{"formula": "intermetallic Rh5Ni", "sg": "P4/mmm", "xc": "MACE-MPA-0 (machine-learned potential)", "ΔH_f [eV per atom]": 0.02}
{"formula": "magnesium sulfide MgS2", "sg": "R-3m", "xc": "DFT (PBEsol)", "remark": "doubtful: it relaxed to a cell whose proportions differ from the given one's by over 8%", "max. Γ phonon freq. (computed cell) [cm^-1]": 508.9}
{"formula": "LiScCuAl", "sg": "F-43m", "xc": "HSE12s", "Poisson's ratio (Voigt–Reuss–Hill average)": 0.180, "longitudinal wave velocity of the polycrystalline aggregate [km/s]": 6.536, "shear sound speed (polycrystalline) [km/s]": 4.085, "θ_D from elastic constants [K]": 538.7}
{"formula": "TiRuNi2", "sg": "P4/mmm", "xc": "DFT (PBEsol)", "remark": "without LO-TO splitting", "highest Γ-point phonon frequency [cm^-1]": 270}
{"formula": "ordered Al0.75Ga0.25P0.5As0.5", "sg": "Amm2", "case": "-1.6% strain applied along the [100] axis", "xc": "DFT (r2SCAN)", "remark": "without LO-TO splitting", "highest Γ-point phonon frequency [cm^-1]": 425}
{"formula": "Heusler MnPd2Ge", "sg": "Fm-3m", "xc": "PBEsol+DMFT", "highest long-lived on-site d-electron moment in the paramagnetic (PM) phase [Bohr magnetons]": 3.919, "largest instantaneous d-shell moment m_inst [Bohr magnetons]": 4.007}
{"formula": "LiYAuGa", "sg": "F-43m", "xc": "DFT (r2SCAN)", "density [g/cm3]": 8.261, "mean nearest-neighbour distance [Å]": 2.871, "cell parameter a [Å]": 6.631, "average nearest-neighbor distance at the 8-coordinate Ga site [Å]": 2.871}
{"formula": "SnCN2", "sg": "P63/mmc", "xc": "AM05", "average DOS within approximately ±0.2 eV of the Fermi level [states/eV per atom]": 0.032}
{"formula": "KSePTe", "sg": "Cc", "xc": "DFT (r2SCAN)", "directionally averaged hole effective mass (harmonic mean) [m0]": 1.335, "max. Γ phonon freq. (computed cell) [cm^-1]": 375.6}
{"formula": "strontium lanthanum silicide SrLaSi2", "sg": "Pmc21", "xc": "DFT (PBEsol)", "θ_D from elastic constants [K]": 323.8}
{"formula": "intermetallic W2TaMo3", "sg": "P2/m", "case": "cell parameters taken from Ti2TaMo3", "xc": "DFT (r2SCAN)", "average DOS within approximately ±0.2 eV of the Fermi level [states/eV per atom]": 0.401, "Drude ħω_p (rms average over x, y and z) [eV]": 7.045, "⟨ρλ⟩ (orientational average) [10⁻¹⁶ Ω m²]": 8.980}
{"formula": "beta-Si3N4", "sg": "P63/m", "case": "-1.5% uniaxial strain along [11-20]", "xc": "MS1", "cell volume per atom [Å³/atom]": 10.4, "observed": "unstrained Si3N4 (P63/m): volume 10.39 Å³/atom (150 K, diffraction)"}
{"formula": "Rb", "sg": "Im-3m", "xc": "DFT (PBEsol)", "cell volume per atom [Å³/atom]": 86.0, "observed": "volume 88.23 Å³/atom (77 K, diffraction)"}
{"formula": "gadolinium tin nitride GdSnN", "sg": "P4/nmm", "case": "under 0.5 GPa pressure", "xc": "MACE-MPA-0 (machine-learned potential)", "remark": "without LO-TO splitting", "highest Γ-point phonon frequency [cm^-1]": 484}
{"formula": "intermetallic SrMg3Cu2", "sg": "P6/mmm", "case": "cell parameters taken from SrMg3Ag2", "xc": "DFT (PBEsol)", "ρλ along the c-axis [10⁻¹⁶ Ω m²]": 9.408}
{"formula": "intermetallic YCu2Sn", "sg": "Fm-3m", "xc": "r2SCAN+SOC", "cell volume per atom [Å³/atom]": 17.9}
{"formula": "intermetallic NiIn4Cu2", "sg": "I4/mmm", "xc": "vdW-DF-cx", "average DOS within approximately ±0.2 eV of the Fermi level [states/eV per atom]": 0.323}
{"formula": "intermetallic ZnInAl3", "sg": "Cm", "xc": "hybrid DFT (HSE06)", "calculated energy band gap [eV]": 0.00}
{"formula": "CuAgB2S4", "sg": "I-4", "case": "+2.4% biaxial strain in the (100) plane, other dimensions held", "xc": "DFT (PBEsol)", "lowest ω_opt(Γ) (< 0 if imaginary) [cm^-1]": 65.70}
{"formula": "hcp Sr", "sg": "P63/mmc", "xc": "TPSS", "average DOS within approximately ±0.2 eV of the Fermi level [states/eV per atom]": 1.445, "mean Fermi speed [10⁵ m/s]": 2.683}
{"formula": "RbLiCdO2", "sg": "P3m1", "xc": "DD-RSH-CAM", "calculated energy band gap [eV]": 3.86}
{"formula": "Ta2MoWN4", "sg": "Amm2", "xc": "PET-OMat-S (machine-learned potential)", "shear sound speed (polycrystalline) [km/s]": 3.687, "θ_D from elastic constants [K]": 556.0}
{"formula": "zirconium palladium silicide ZrPdSi", "sg": "Pnma", "xc": "OFR2", "remark": "doubtful: it includes the strain energy of another functional's geometry", "ΔH_f [eV per atom]": -1.01}
{"formula": "Ge5SSeTe3", "sg": "Cm", "xc": "r2SCAN-L", "cell volume per atom [Å³/atom]": 26.6}
{"formula": "Be6S5O", "sg": "P31m", "case": "biaxial ε_∥ = -0.8%, (0001) plane", "xc": "PET-MAD-S 1.6 (machine-learned potential)", "strain energy per atom [meV atom⁻¹]": 1.338, "average in-plane normal stress (+ tensile, − compressive) [GPa]": -2.128}
{"formula": "cesium potassium magnesium selenide CsKMgSe2", "sg": "I-4m2", "xc": "vdW-DF3-opt2", "electron effective mass [m0]": 0.23}
{"formula": "lithium hexafluoroantimonate", "sg": "Fm-3m", "xc": "hybrid DFT (HSE06)", "calculated energy band gap [eV]": 7.58}
{"formula": "ordered Ga0.5Al0.5O", "sg": "R-3m", "case": "-1.2% strain applied along the [1-100] axis", "xc": "mBEEF", "cell volume per atom [Å³/atom]": 10.3}
{"formula": "CdMgZnTe3", "sg": "Cc", "xc": "DFT (PBEsol)", "electron effective mass [m0]": 0.11}
{"formula": "AsSCl", "sg": "P21/m", "xc": "r2SCAN+D4", "cell volume per atom [Å³/atom]": 23.5}
{"formula": "AcZn2PAs3N", "sg": "Cm", "xc": "HISS+SOC", "calculated energy band gap [eV]": 1.06}
{"formula": "Ga2Al2N3P", "sg": "Pmm2", "xc": "PET-OMAD-S (machine-learned potential)", "cell volume per atom [Å³/atom]": 12.8}